First-principles data

With HSE06, we obtain for rhombohedral SrCaPt3Zn [R3m] a density of states within about 0.4 eV of the Fermi level of 0.268 states/eV per atom, a highest zone-centre vibration of the computed cell of 217.5 cm⁻¹ and an energy of mixing from Ca2Pt3Zn and Sr2Pt3Zn in the R-3m structure of 6.711 meV/atom.
With r2SCAN, we obtain for rhombohedral HfTiNiW3 [R3m] a density of states within about 0.4 eV of the Fermi level of 1.000 states/eV per atom, a highest zone-centre vibration of the computed cell of 303.1 cm⁻¹ and an energy of mixing from HfTiNi4 and HfTiW4 in the F-43m structure of 135.8 meV/atom.
Calculations on monoclinic Au6Sb3Te2Se [Cm] with HSE06 yield a density of states within about 0.4 eV of the Fermi level of 0.332 states/eV per atom.
With PBEsol, we obtain for triclinic YLuB2 [P-1] a density of states within about 0.4 eV of the Fermi level of 0.618 states/eV per atom, a shear modulus (Hill average) of 55.21 GPa, a Young's modulus (Hill average) of 132.8 GPa, a highest zone-centre vibration of the computed cell of 961.4 cm⁻¹, an energy of mixing from YB and LuB in the Cmcm structure of 5.811 meV/atom and a Poisson's ratio (Hill average) of 0.203.
Calculations on trigonal In6N3PAs2 [P31m] (at 8 GPa) with PBEsol yield a density of states within about 0.4 eV of the Fermi level of 0.149 states/eV per atom.
Calculations on orthorhombic Hf3WO8 [Immm] (on the lattice of Ir3WO8) with BLYP yield a density of states within about 0.4 eV of the Fermi level of 0.468 states/eV per atom.
Calculations on ZnSnSb2 [Cm] with HSE06 yield a density of states within about 0.4 eV of the Fermi level of 0.073 states/eV per atom.
Calculations on orthorhombic Ca2AgAuCu2Si4 [C222] with HSE06 yield a density of states within about 0.4 eV of the Fermi level of 0.258 states/eV per atom, a shear modulus (Hill average) of 47.72 GPa, a Young's modulus (Hill average) of 121.9 GPa, a highest zone-centre vibration of the computed cell of 444.5 cm⁻¹, an energy of mixing from CaAgCuSi2 and CaAuCuSi2 in the I-4m2 structure of -0.310 meV/atom and a Poisson's ratio (Hill average) of 0.277.
Calculations on cubic WAl [Pm-3m] with MS1 yield a density of states within about 0.4 eV of the Fermi level of 1.070 states/eV per atom, a Drude plasma energy (mean over directions) of 7.774 eV, a resistivity times mean free path, ρλ (mean over directions) of 5.064 10⁻¹⁶ Ω m² and an energy relative to the P4/nmm structure of 447.4 meV/atom.
With r²SCAN+SOC, we obtain for AlB2-type CaSi2 [P6/mmm] a density of states within about 0.4 eV of the Fermi level of 0.468 states/eV per atom.
Calculations on Hg2IrCu3 [R-3m] with HISS yield a density of states within about 0.4 eV of the Fermi level of 0.264 states/eV per atom.
Calculations on tetragonal Zr4Ta4AgAu3 [I4mm] with r2SCAN yield a density of states within about 0.4 eV of the Fermi level of 0.792 states/eV per atom, a highest zone-centre vibration of the computed cell of 197.1 cm⁻¹ and an energy of mixing from ZrTaAg and ZrTaAu in the P4/nmm structure of -3.536 meV/atom.
With PBEsol, we obtain for PdCu [R-3m] a density of states within about 0.4 eV of the Fermi level of 1.111 states/eV per atom.
Experimentally, Al (Fm-3m) has a plasma energy of 14.98 eV, a plasma energy of 15.1 eV (Drude plasma energy) and a product of resistivity and mean free path of 7.6 10⁻¹⁶ Ω m² (single crystal, by Fuchs' model, residual resistivity against thickness). Calculations on hexagonal close-packed Al with PBEsol yield a density of states within about 0.4 eV of the Fermi level of 0.415 states/eV per atom, a Drude plasma energy (mean over directions) of 12.79 eV, a Drude plasma energy (in the basal plane) of 12.43 eV, a Drude plasma energy (along c) of 13.50 eV, a resistivity times mean free path, ρλ (mean over directions) of 4.738 10⁻¹⁶ Ω m² and a resistivity times mean free path, ρλ (in the basal plane) of 4.990 10⁻¹⁶ Ω m².
Calculations on tetragonal Mn2Rh2BiSb [P-4m2] with PBEsol+SOC yield a density of states within about 0.4 eV of the Fermi level of 0.693 states/eV per atom, a largest spin moment on one atom of 3.714 μB and a largest orbital moment on one atom, in size of 0.045 μB.
Calculations on rhombohedral Ni2PtAg3Bi6 [R-3] (+0.5% biaxial strain in the (0001) plane) with r2SCAN yield a density of states within about 0.4 eV of the Fermi level of 0.379 states/eV per atom, an energy relative to the unstrained cell of 0.463 meV/atom and a mean in-plane stress, positive in tension of 0.576 GPa.
Calculations on In3B4P4As3 [R3m] with HSE12s yield a density of states within about 0.4 eV of the Fermi level of 0.206 states/eV per atom.
Calculations on hexagonal Ti6HfSiC4 [P-6m2] (on the lattice of Ti6AlSiC4) with LDA yield a density of states within about 0.4 eV of the Fermi level of 0.422 states/eV per atom.
With HSE06, we obtain for HfZr2Rh6Ga3 [Immm] (at 2.5 GPa) a density of states within about 0.4 eV of the Fermi level of 0.224 states/eV per atom.
Calculations on CoIrGe2 [Pmn21] with r2SCAN yield a density of states within about 0.4 eV of the Fermi level of 0.693 states/eV per atom, a highest zone-centre vibration of the computed cell of 286.7 cm⁻¹ and an energy of mixing from CoGe and IrGe in the Pnma structure of 11.90 meV/atom.
Calculations on MgLaAgGe2 [F222] with HSE06 yield a density of states within about 0.4 eV of the Fermi level of 0.371 states/eV per atom and a highest zone-centre vibration of the computed cell of 267.1 cm⁻¹.
With HSE06, we obtain for trigonal MoW2Ru9 [P-3m1] a density of states within about 0.4 eV of the Fermi level of 0.698 states/eV per atom.
With r2SCAN, we obtain for monoclinic Y2SiS [C2/m] a density of states within about 0.4 eV of the Fermi level of 0.205 states/eV per atom and a highest zone-centre vibration of the computed cell of 306.7 cm⁻¹.
Calculations on tetragonal Nb2NiRh3Al6 [I4mm] with PBEsol yield a density of states within about 0.4 eV of the Fermi level of 0.434 states/eV per atom, a shear modulus (Hill average) of 86.99 GPa, a Young's modulus (Hill average) of 224.9 GPa, a highest zone-centre vibration of the computed cell of 389.9 cm⁻¹, an energy of mixing from NbNi2Al3 and NbRh2Al3 in the P4/mmm structure of 15.16 meV/atom and a Poisson's ratio (Hill average) of 0.293.